Calculated properties

## PbGa2O4 (Ama2, No. 40)
r2SCANh results
V/N: 15.1 Å^3/atom
experiment: volume 15.07 Å³/atom (diffraction)

## modified spinel magnesium orthosilicate
DFT-HSE06 results
computed band gap: 6.63 eV
experiment: Mg2SiO4 (forsterite, Pnma): band gap 8.8 eV

## MgSnP2 (I-42d, No. 122), temperature: 900, bands: hse06, carriers: electrons, doping: 19
perturbation theory (r2SCAN) results
high-frequency dielectric constant used as input to AMSET: 8.1

## CuTaO3 (C2/m), (010) surface
DFT-r2SCAN results
surface energy σ: 0.95 J/m²